{"formula": "ScHfSi", "sg": "P63/mmc", "xc": "DFT (PBEsol)", "ρ_calc [g/cm^3]": 7.741, "mean nearest-neighbour distance [Å]": 2.750, "lattice constant a [Å]": 4.655, "cell length c [Å]": 5.751, "average Sc-site bond length (3 nearest neighbors) [Å]": 2.688}
{"formula": "La1 Rb1 S6 Sn2", "sg": "No. 123", "xc": "SevenNet-l3i5 (machine-learned potential)", "remark": "without LO-TO splitting", "highest phonon wavenumber at q = 0 (without LO–TO splitting) [cm⁻¹]": 286}
{"formula": "Cu1 Ni1 Rh1", "sg": "No. 107", "xc": "SevenNet-0 (machine-learned potential)", "Voigt–Reuss–Hill shear modulus [GPa]": 68.28, "E_VRH [GPa]": 185.8, "elastic stiffness c11 [GPa]": 345.3, "elastic stiffness c12 [GPa]": 125.1, "elastic stiffness c13 [GPa]": 199.5, "elastic stiffness c33 [GPa]": 256.4}
{"formula": "Au2Mn2OF6", "sg": "Fd-3m", "xc": "PBE+U", "calculated k-mesh bandgap (can be wider than the actual bandgap, values under 0.1 eV given as 0) [eV]": 0.00}
{"formula": "Mg3 O4 Zn1", "sg": "No. 221", "case": "+1% isotropic strain within the (001) plane", "xc": "GW (G0W0 from PBE)", "calculated bandgap energy [eV]": 4.1}
{"formula": "Al4 As5 Ga1", "sg": "No. 44", "xc": "DFT (LDA)", "calculated bandgap energy [eV]": 1.4}
{"formula": "Mg1 N2 Sn1", "sg": "No. 187", "xc": "MACE-MPA-0 (machine-learned potential)", "remark": "without LO-TO splitting", "highest phonon wavenumber at q = 0 (without LO–TO splitting) [cm⁻¹]": 441}
{"formula": "MnP-type WP", "sg": "No. 62", "xc": "LDA (VWN)", "density of states N(E) averaged over approximately EF ± 0.2 eV [states/eV per atom]": 0.404}
{"formula": "ZnSe", "sg": "F-43m", "case": "on the lattice of ZnS", "experiment": "unstrained ZnSe (wurtzite, P63mc): band gap = 2.8 eV (300 K, direct)", "xc": "PBE+D3(BJ)", "calculated lowest direct band-gap energy E_dir [eV]": 1.899}
{"formula": "GeBiSbSe4", "sg": "I-4m2", "case": "at 6 GPa", "xc": "DFT (PBEsol)", "relative change in volume ΔV/V0 [%]": -8.430}
{"formula": "Au1 Cl3 In2", "sg": "No. 164", "case": "pressure: 1.5 GPa", "xc": "HSEsol", "calculated lowest direct band-gap energy E_dir [eV]": 1.748}
{"formula": "B4 Cr1 Mo1", "sg": "No. 191", "case": "under uniaxial strain of +1.5% in the [1-100] direction", "xc": "DFT (PBEsol)", "density of states N(E) averaged over approximately EF ± 0.4 eV [states/eV per atom]": 0.481, "largest local magnetic moment (spin contribution) [μ_B]": 1.744}
{"formula": "Ga3 P1 Sb2", "sg": "No. 156", "case": "pressure: 3 GPa", "xc": "DFT (PBE)", "average volume per atom [Å³ per atom]": 25}
{"formula": "zinc-blende GaAs", "case": "under uniaxial strain of -4.5% in the [111] direction", "xc": "MS2", "E_strained − E_unstrained [meV per atom]": 20.44, "axial stress under uniaxial loading (tensile positive) [GPa]": -6.245}
{"formula": "O8 Si3 Zr1", "sg": "No. 156", "xc": "DFT (PBE)", "calculated bandgap energy [eV]": 4.6}
{"formula": "delta′-Ti2N", "xc": "SCAN", "density of states N(E) averaged over approximately EF ± 0.2 eV [states/eV per atom]": 0.402}
{"formula": "Co2 Sn2 Th1", "sg": "No. 129", "case": "opposite spins on successive (100) layers", "xc": "DFT (r2SCAN)", "magnetic moment per atom [Bohr magnetons per atom]": 0.0}
{"formula": "Ag1 Cl2 Na1", "sg": "No. 123", "xc": "DFT (PBEsol)", "static dielectric constant κ": 10}
{"formula": "NaBH4", "sg": "Cmcm", "xc": "DFT (PBEsol)", "calculated lowest direct band-gap energy E_dir [eV]": 6.360}
{"formula": "Hf1 Si4 Zr3", "sg": "No. 6", "case": "fixed HfTi3Si4 cell", "xc": "LAK", "density of states N(E) averaged over approximately EF ± 0.2 eV [states/eV per atom]": 0.193}
{"formula": "Cr1 O3", "sg": "No. 40", "experiment": "volume = 14.71 Å³/atom (diffraction)", "xc": "SevenNet-0+D3(BJ) (machine-learned potential)", "average volume per atom [Å³ per atom]": 14}
{"formula": "Pt3Ag", "sg": "Cmmm", "xc": "DFT (PBE)", "density of states N(E) averaged over approximately EF ± 0.2 eV [states/eV per atom]": 0.870}
{"formula": "C15 HfW2", "sg": "No. 227", "case": "under uniaxial strain of +1% in the [111] direction", "experiment": "unstrained HfW2 (Fd-3m): volume = 18.16 Å³/atom (diffraction)", "xc": "PET-OMat-S (machine-learned potential)", "average volume per atom [Å³ per atom]": 18}
{"formula": "CdMgS2", "sg": "Cm", "xc": "DFT (PBE)", "remark": "doubtful: it includes the strain energy of another functional's geometry", "formation energy per atom [eV/atom]": -1.0}